First-principles data

Q: What does DFT (LDA) give for a two-dimensional crystal of BiSbTe3 (P2/m) (2 layers)?
A: The ionization energy is 4.87 eV.

Q: What does DFT-PBE give for the (100) surface of AsGa3Sb2 (I-4m2) (4.2 Å film)?
A: The ionization energy is 4.79 eV.

Task: estimate the DFT-PBEsol result for the (11-20) surface of AlBi2Ga (P3m1) (6.7 Å film).
Answer: ionization energy 4.54 eV

Task: estimate the hybrid DFT (HSE06) result for a two-dimensional crystal of InSSbTe2 (remark: doubtful).
Answer: ionization energy 6.06 eV

Task: estimate the r2SCAN+D3(BJ) result for a two-dimensional crystal of BiSb5Se2Te7 (Cm) (1 layer) (remark: doubtful).
Answer: ionization energy 5.26 eV

Q: What does DFT-PBEsol give for the (11-20) surface of KNbS2 (P6_3/mmc) (6.8 Å film)?
A: The ionization energy is 2.59 eV.

Q: What does rev-vdW-DF2 give for a sheet of 2H-WTe2 (P63/mmc) (4 layers)?
A: The ionization energy is 4.84 eV.

Task: estimate the DFT (LDA) result for the (001) surface of baddeleyite O2Ti (10.0 Å film).
Answer: ionization energy 8.00 eV
In experiments on O2Ti (P42/mnm), the ionisation energy is 7.57 eV (single crystal, (001) face, UPS work function plus XPS valence-band edge).

Q: What does DFT-PBEsol give for the (110) surface of F4LiV (I4_1/a) (6.9 Å film)?
A: The ionization energy is 4.68 eV.

Q: What does DFT-PBEsol give for the (101) surface of InTe (I4/mcm) (8.1 Å film)?
A: The ionization energy is 4.28 eV.

Q: What does DFT-PBE give for the (100) surface of In2AlSb3 (I-4m2) (4.6 Å film)?
A: The ionization energy is 4.85 eV.

Task: estimate the PBE+D4 result for the (11-20) surface of AlGaO3 (R3c) (7.3 Å film).
Answer: ionization energy 6.98 eV

Task: estimate the DFT-PBE result for the (110) surface of beta-Y2Si2O7 (C2/m) (16.3 Å film).
Answer: ionization energy 6.31 eV

Q: What does PBE0@PBE give for a sheet of 24H-CdI2 (P3m1) (3 layers)?
A: The ionization energy is 7.28 eV.

Q: What does MS2 give for the (001) surface of trirutile MgO6Ta2 (18.4 Å film)?
A: The ionization energy is 7.62 eV.

Q: What does HSE06@PBE give for the (110) surface of rocksalt CsF (6.3 Å film)?
A: The ionization energy is 6.70 eV.

Q: What does HSE03 give for a two-dimensional crystal of BiSbSnTe4 (R3m) (2 layers) (remark: doubtful)?
A: The ionization energy is 4.99 eV.

Task: estimate the DFT-PBEsol result for the (010) surface of GeN4Si2 (P2_1/m) (5.9 Å film).
Answer: ionization energy 6.23 eV

Q: What does DFT (LDA) give for a two-dimensional crystal of 1T-PtSSe (1 layer) (remark: doubtful)?
A: The ionization energy is 5.84 eV.

Task: estimate the HSE06@PBE result for a two-dimensional crystal of beta-InSe (1 layer).
Answer: ionization energy 6.45 eV

Q: What does DFT-PBE give for a sheet of BiSbSeTe2 (remark: doubtful)?
A: The ionization energy is 4.09 eV.

Q: What does DFT-PBE give for the (10-10) surface of Rb2SnF6 (P-3m1) (21.4 Å film)?
A: The ionization energy is 7.42 eV.

Task: estimate the DFT-PBEsol result for a thin (001)-oriented layer of InN3Sc2 (about 10 Å thick ({110} on the underlying cubic axes), with Al for the outermost Sc).
Answer: ionization energy 4.89 eV

Q: What does DFT (r2SCAN) give for the (11-20) surface of C2GePb3 (P3m1) (4.0 Å film)?
A: The ionization energy is 4.80 eV.